Computed values

DFT (LDA) predicts that a (010)-oriented MoPt2-type VPt2 surface (space group Immm, no. 71) (3.8 Å slab) has a work function Φ of 5.9 eV.

DFT (PBE) gives a (11-20)-oriented Al2CS surface (space group R-3m, no. 166) (4.8 Å slab) a work function Φ of 4.0 eV.

PBE+D3(BJ) predicts that an atomically thin sheet of TiS2 (space group P-3m1, no. 164) (4-layer-thick film) has a work function Φ of 5.8 eV.

DFT (LDA) predicts that an atomically thin sheet of 1T-PtSe2 (space group P-3m1, no. 164) (3-layer-thick film) has a work function Φ of 5.0 eV.

DFT (PBEsol) gives the (11-20) surface of AgCu2 (space group P-3m1) (5.4 Å film) a work function Φ of 4.4 eV.

DFT (PBEsol) gives a (010)-oriented FeB-type TiSi surface (space group Pnma, no. 62) (7.3 Å slab) a work function Φ of 4.0 eV.

DFT (PBEsol) gives the (111) surface of YTh3 (space group Pm-3m) (11.5 Å film) a work function Φ of 3.7 eV.

PBE+D3 gives a (100)-oriented Al2BP3 surface (space group I-4m2, no. 119) (5.4 Å slab) a work function Φ of 5.4 eV.

DFT (r2SCAN) predicts that a (11-20)-oriented WC-type NbN surface (14.8 Å slab) has a work function Φ of 4.2 eV. In the lab, NbN (phase not stated) shows a work function of 3.92 eV.

rev-vdW-DF2 gives an atomically thin sheet of C (space group R-3m, no. 166) (4-layer-thick film) (remark: doubtful) a work function Φ of 4.4 eV. Measurements on C (graphene, P63/mmc) find a work function of 4.6 eV (monolayer).

DFT (LDA) gives a lead atom occupying an indium lattice site in a sheet of InGaSe3 (Pb doping level: 25%) (remark: doubtful) a work function Φ of 5.7 eV.

DFT (PBEsol) predicts that a (010)-oriented Hf2TiC3 surface (space group Immm, no. 71) (4.5 Å slab) (remark: doubtful) has a work function Φ of 3.3 eV.

RPBE gives the (100) surface of Ti2GeSi3 (space group C2) (8.4 Å film) a work function Φ of 3.9 eV.

DFT (PBEsol) gives a (001)-oriented CoPdGe2 surface (space group P2_1, no. 4) (14.6 Å slab) a work function Φ of 4.6 eV.

optB88-vdW gives a (010)-oriented TiTa surface (space group Cmmm, no. 65) (13.7 Å slab) a work function Φ of 4.8 eV.

DFT (PBE) gives a (110)-oriented Co2FeAl surface (space group Fm-3m, no. 225) (8.0 Å slab) a work function Φ of 4.7 eV.

DFT (PBEsol) gives the (100) surface of ZrTiSi2 (space group Pmn21) (7.4 Å film) a work function Φ of 3.8 eV.

DFT (PBE) predicts that a (0001)-oriented Hg3Li surface (space group P6_3/mmc, no. 194) (9.6 Å slab) has a work function Φ of 3.9 eV.

DFT (PBEsol) predicts that an atomically thin sheet of AlGa3P2Br2 has a work function Φ of 5.3 eV.

DFT (PBE) gives a (110)-oriented In2TeSe surface (space group P4/mmm, no. 123) (9.2 Å slab) a work function Φ of 4.3 eV.

DFT (PBEsol) predicts that a (11-20)-oriented V2CSi surface (space group R-3m, no. 166) (5.7 Å slab) has a work function Φ of 3.9 eV.

DFT (LDA) predicts that a (001)-oriented Ni surface (5.2 Å slab) has a work function Φ of 5.1 eV. As measured, it has a work function of 5.22 eV ((001) face).

DFT (PBE) gives a (100)-oriented Ru3Rh4 surface (space group C2/m, no. 12) (4.5 Å slab) a work function Φ of 4.7 eV.

DFT (r2SCAN) predicts that a (010)-oriented FeNiB2 surface (space group Pmc2_1, no. 26) (3.9 Å slab) (remark: doubtful) has a work function Φ of 5.3 eV.

optB88-vdW predicts that a (001) film of TaC (about 11 Å thick, with Hf for the outermost Ta) has a work function Φ of 3.4 eV.

DFT (PBE) predicts that a (110)-oriented IrCo2Ni surface (space group Pmmm, no. 47) (6.3 Å slab) (remark: not the ground state) has a work function Φ of 5.1 eV.

DFT (r2SCAN) predicts that the (100) surface of PtCu (space group C2/m) (14.6 Å film) has a work function Φ of 4.8 eV.

DFT (PBEsol) predicts that a (11-20)-oriented h-WO3 surface (space group P6/mmm, no. 191) (4.9 Å slab) has a work function Φ of 5.9 eV. Experimentally, WO3 (P21/c) has a work function of 6.8 eV (photoemission spectroscopy).

DFT (PBE) gives a (001)-oriented FeNiSi2 surface (space group P2_1, no. 4) (13.4 Å slab) (remark: doubtful) a work function Φ of 4.5 eV.

DFT (PBE) predicts that the (110) surface of TaIrSi2 (space group Pmn21) (10.0 Å film) has a work function Φ of 4.7 eV.

WC predicts that a silicon atom occupying an antimony lattice site in a sheet of BiSbTe3 (doped with 25% silicon, biaxially strained in-plane by +0.8%) has a work function Φ of 4.9 eV.

WC predicts that a (101)-oriented Ta2Si surface (space group I4/mcm, no. 140) (9.8 Å slab) has a work function Φ of 4.1 eV.